Computed values

TaTi in Pm-3m, 1 + 1 superlattice by LDA → density of states within about 0.4 eV of the Fermi level 1.685 states/eV per atom
Cu2InSe4Tl in I-4, (1,1) superlattice by PET-OMat-S (machine-learned potential) → volume 26.0 Å³/atom
Heusler AlCo2Nb in Fm-3m by PBEsol → volume 12.8 Å³/atom
Cu5RhTa2 in Amm2 by PBEsol → formation energy 0.02 eV/atom
BiNi3 in Pm-3m by optPBE-vdW (remark: doubtful: it includes the strain energy of another functional's geometry) → formation energy 0.20 eV/atom
NaS2Sc in P3m1 by vdW-DF2 → volume 21.3 Å³/atom
φ-AgIn2 by AM05 → density of states within about 0.4 eV of the Fermi level 0.388 states/eV per atom
AgAuTi6 in Pm-3, (1,1) superlattice by rSCAN (remark: doubtful: it includes the strain energy of another functional's geometry) → formation energy -0.19 eV/atom
Fe7Hf2 in C2/m by PBEsol → net magnetic moment 1.44 μB/atom
NiSb2Sn in P3m1 by r²SCAN → density of states within about 0.4 eV of the Fermi level 0.570 states/eV per atom
RbAlAs in C2/m by PET-OMat-S+D3(BJ) (machine-learned potential) → bulk modulus 31 GPa
ordered RbIn0.5Ga0.5AsH in P3m1, (2,2) superlattice by PBEsol → volume 24.3 Å³/atom
CrP in P63/mmc by PBEsol → volume 11.9 Å³/atom; vs measured: CrP (Pnma): volume 12.47 Å³/atom (diffraction)
Ga2In2N2PSb in C2, (1,1) superlattice by r²SCAN → formation energy -0.13 eV/atom
Pd2AgZn in P4/mmm by LDA → density of states within about 0.4 eV of the Fermi level 0.258 states/eV per atom
Ca4Co3Ir3Pb2 in R-3m, (1,1) superlattice by MACE-MPA-0 (machine-learned potential) → elastic constant C44 30.48 GPa, Poisson's ratio (Hill average) 0.335, longitudinal speed of sound in a polycrystal 3.803 km/s, transverse speed of sound in a polycrystal 1.895 km/s, elastic Debye temperature 235.3 K
Co2PtTi in P4/mmm by LDA → density of states within about 0.4 eV of the Fermi level 0.989 states/eV per atom, largest spin moment on one atom 0.000 μB
Bi2CuFe3Sb2Te4 in P1, (2,2) superlattice by HISS (remark: not the ground state) → largest spin moment on one atom 2.904 μB
AgAuK2P2Rb2 in Pm, (2,2) superlattice by PET-OMat-S (machine-learned potential) → formation energy -0.41 eV/atom
CuZr in Cmmm by MACE-MPA-0 (machine-learned potential) (remark: doubtful: it relaxed to a cell whose proportions differ from the given one's by over 8%) → formation energy -0.11 eV/atom
YBiO3 in P-3m1, 2 + 2 superlattice by SevenNet-0 (machine-learned potential) → formation energy -2.35 eV/atom
Cd2SiGeN4 in P2221, 2 + 2 superlattice by HSE06 → calculated band gap 2.59 eV
ordered Ba0.5Sr0.5Pb2 in P21/m, (2,2) superlattice by PBEsol → formation energy -0.46 eV/atom
chalcopyrite As2MgSi by SCAN+rVV10 → mean electron effective mass 0.34 m_e